Computed values

We ran PET-OMAD-S (machine-learned potential) on SnPbGeSi in No. 25 and found that its average volume per atom is 29.1 Å³/atom.
We ran MACE-MPA-0 (machine-learned potential) on ZrNbN2 in No. 123 and found that its average volume per atom is 11.6 Å³/atom.
We ran DFT (PBE) on InGa2P3 in No. 36 (+1% uniaxial strain along [100]) and found that its average volume per atom is 22.7 Å³/atom.
When ordered Cd0.5Zn0.5S in No. 160 is calculated with DFT (PBEsol), the average volume per atom is 21.9 Å³/atom.
When B2NP in No. 156 (at 2 GPa) is calculated with PBE+D3(BJ), the average volume per atom is 9.5 Å³/atom.
When ordered CdS0.8Te0.2 in No. 160 (+0.75% uniaxial strain along [0001]) is calculated with DFT (PBEsol), the average volume per atom is 26.6 Å³/atom.
When GaAlO3 in No. 8 (-3% biaxial strain in the (001) plane) is calculated with DFT (PBE), the average volume per atom is 9.9 Å³/atom.
When PbHg5S3Se3 in Cm is calculated with DFT (r2SCAN), the average volume per atom is 29.0 Å³/atom.
We ran PET-OMAD-S (machine-learned potential) on HfZr2Nb2N5 in No. 160 (at 16 GPa) and found that its average volume per atom is 10.6 Å³/atom.
When ordered CsCl0.25Br0.75 in No. 65 (-1.5% biaxial strain in the (001) plane) is calculated with DFT (PBE), the average volume per atom is 39.9 Å³/atom.
We ran DFT (PBE) on GeTaCSn in No. 25 and found that its average volume per atom is 20.0 Å³/atom.
We ran PET-MAD-S 1.6+D3(BJ) (machine-learned potential) on ordered Hg0.5Zn0.5S in No. 160 (at 4 GPa) and found that its average volume per atom is 21.1 Å³/atom.
We ran DFT (PBEsol) on RuMoN2 in No. 166 (at 2 GPa) and found that its average volume per atom is 9.6 Å³/atom.
We ran SevenNet-0 (machine-learned potential) on HfSiC2 in No. 186 (+1% biaxial strain in the (10-10) plane) and found that its average volume per atom is 12.9 Å³/atom.
When ordered GaP0.4As0.6 in No. 44 is calculated with PET-MAD-S 1.6+D3(BJ) (machine-learned potential), the average volume per atom is 21.4 Å³/atom.
When 21R-silicon carbide (+4.5% uniaxial strain along [0001]) is calculated with Tersoff (force field), the average volume per atom is 10.5 Å³/atom. Measurements on unstrained SiC (P3m1) find a volume of 10.34 Å³/atom (diffraction).
When AgCuI2 in No. 166 is calculated with DFT (PBEsol), the average volume per atom is 24.3 Å³/atom.
We ran PBE+D3(BJ) on MoReS4 in No. 164 (at 6 GPa) and found that its average volume per atom is 15.7 Å³/atom.
When B2 NiAl in Pm-3m (+3.6% uniaxial strain along [001]) is calculated with DFT (PBE), the average volume per atom is 12.2 Å³/atom. Experimentally, unstrained NiAl (Pm-3m) has a volume of 11.96 Å³/atom (diffraction).
We ran rev-vdW-DF2 on trigonal antimony triiodide and found that its average volume per atom is 41.0 Å³/atom. In the lab, SbI3 (R-3) shows a volume of 42.20 Å³/atom (diffraction).
We ran MACE-MPA-0 (machine-learned potential) on AlGaMgS4 in No. 160 and found that its average volume per atom is 20.9 Å³/atom.
We ran DFT (r2SCAN) on InBAs2 in No. 160 and found that its average volume per atom is 20.8 Å³/atom.
When Mn5Cu3 in I4/mmm is calculated with DFT (PBEsol) (remark: not the ground state; doubtful), the average volume per atom is 11.4 Å³/atom.
We ran PET-MAD-S 1.6 (machine-learned potential) on W10GeSi5 in Fmm2 (+2.4% uniaxial strain along [010]) and found that its average volume per atom is 14.5 Å³/atom.
When Co2Cu3 in No. 166 (+1.5% biaxial strain in the (0001) plane) is calculated with DFT (PBEsol), the average volume per atom is 11.2 Å³/atom.
We ran r2SCAN+rVV10 on Bi5Sb3 in No. 160 (at 1.5 GPa) and found that its average volume per atom is 32.6 Å³/atom.
We ran vdW-DF-cx on ordered PbGeS0.5Se3.5 in No. 8 and found that its average volume per atom is 24.4 Å³/atom.
When YSc4GaN6 in No. 99 (+1% uniaxial strain along [001]) is calculated with SevenNet-l3i5+D3(BJ) (machine-learned potential), the average volume per atom is 11.7 Å³/atom.
We ran DFT (PBEsol) on SnPbZr2O6 in Pmm2 and found that its average volume per atom is 14.3 Å³/atom.
We ran SevenNet-0 (machine-learned potential) on ScAu2FeO4 in No. 12 (-1% biaxial strain in the (001) plane) and found that its average volume per atom is 13.4 Å³/atom.
We ran r2SCAN+rVV10 on cubic perovskite calcium titanium oxide and found that its average volume per atom is 11.4 Å³/atom. In the lab, CaTiO3 (Pnma) shows a volume of 11.18 Å³/atom (diffraction).
When Ru2Co2NiSi10 in R3m (+1.5% uniaxial strain along [0001]) is calculated with SevenNet-0 (machine-learned potential), the average volume per atom is 13.8 Å³/atom.